Calculated properties

## ErNi₅H₆ in P3m1, No. 156
r2SCAN, from the optical spectrum results
Drude plasma frequency: 3.23 eV

## Sc₂RhIn in P4/mmm, No. 123
r2SCAN+rVV10, from the optical spectrum results
Drude plasma frequency: 4.12 eV

## BaZnSn in P6₃/mmc, No. 194
r2SCAN, from the optical spectrum results
Drude plasma frequency: 1.57 eV

## Ga₃Ge in Fm3̄m, No. 225
r2SCAN, from the optical spectrum results
Drude plasma frequency: 12.23 eV

## ThFe₂Al₁₀ in Cmcm, No. 63
r2SCAN, from the optical spectrum results
Drude plasma frequency: 2.07 eV

## Zr₅S₇ in P1̄, No. 2
r2SCAN, from the optical spectrum results
Drude plasma frequency: 2.54 eV

## Y3Si2 in P4/mbm
r2SCAN, from the optical spectrum results
Drude plasma frequency: 2.68 eV

## Ti₂MoPd in P4/mmm, No. 123
r2SCAN, from the optical spectrum results
Drude plasma frequency: 4.33 eV

## Y₃Ge₄ in Cmcm, No. 63
r2SCAN, from the optical spectrum results
Drude plasma frequency: 3.05 eV

## Cu₄Au₃Al in Immm, No. 71
r2SCAN, from the optical spectrum results
Drude plasma frequency: 6.54 eV

## Ti4SiN2 in Cmcm
r2SCAN, from the optical spectrum results
Drude plasma frequency: 3.05 eV

## Ca7Sb3N2 in I4/mmm
r2SCAN, from the optical spectrum results
Drude plasma frequency: 2.04 eV

## Ti₂AlC MAX phase in P6₃/mmc, No. 194, wavelength: 555, thickness: 200
PBEsol, from the optical spectrum results
Drude plasma frequency: 3.82 eV

## Ta4CN3 in Pm-3m
r2SCAN, from the optical spectrum results
Drude plasma frequency: 9.65 eV

## NbS in P-6m2, wavelength: 633, thickness: 10
PBEsol, from the optical spectrum results
Drude plasma frequency: 6.24 eV

## MnGaAl in P4/nmm
r2SCAN, from the optical spectrum results
Drude plasma frequency: 4.12 eV

## Mg₅Zn₆ in Cmmm, No. 65
r2SCAN, from the optical spectrum results
Drude plasma frequency: 6.82 eV

## In₃Se₂ in R3̄m, No. 166
r2SCAN+rVV10, from the optical spectrum results
Drude plasma frequency: 3.79 eV

## SrCu₂As₂ in I4/mmm, No. 139
r2SCAN+rVV10, from the optical spectrum results
Drude plasma frequency: 3.86 eV

## Al3Se4 in P-43m, wavelength: 633, thickness: 10
PBEsol, from the optical spectrum results
Drude plasma frequency: 3.93 eV

## hexagonal iron germanide
r2SCAN, from the optical spectrum results
Drude plasma frequency: 2.79 eV

## filled skutterudite LaFe₄As₁₂ in Im3̄, No. 204, wavelength: 5000, thickness: 10
r2SCAN, from the optical spectrum results
Drude plasma frequency: 1.18 eV

## NpBi₃ in I4/mmm, No. 139
r2SCAN, from the optical spectrum results
Drude plasma frequency: 5.27 eV

## MoRu₃ in P6₃/mmc, No. 194
r2SCAN, from the optical spectrum results
Drude plasma frequency: 6.08 eV

## NaSrB₁₂ in Fm3̄m, No. 225
r2SCAN, from the optical spectrum results
Drude plasma frequency: 3.88 eV

## Y₄BSe₃ in R3̄m, No. 166
r2SCAN, from the optical spectrum results
Drude plasma frequency: 3.32 eV

## V₂Mn₃Al in Cmmm, No. 65
r2SCAN, from the optical spectrum results
Drude plasma frequency: 3.84 eV

## Sb4AsTe7 in P-3m1
r2SCAN, from the optical spectrum results
Drude plasma frequency: 2.51 eV

## Pr3SnN in Pm-3m
r2SCAN, from the optical spectrum results
Drude plasma frequency: 4.15 eV

## C49 TiSi2 in Cmcm
r2SCAN, from the optical spectrum results
Drude plasma frequency: 3.32 eV
experiment: TiSi2 (Fddd): plasma energy = 4.2 eV (Drude fit to optical constants)

## Nb₃SiC in Cmcm, No. 63
r2SCAN+rVV10, from the optical spectrum results
Drude plasma frequency: 3.66 eV

## Tb2Co3Ge5 in Ibam
r2SCAN, from the optical spectrum results
Drude plasma frequency: 2.73 eV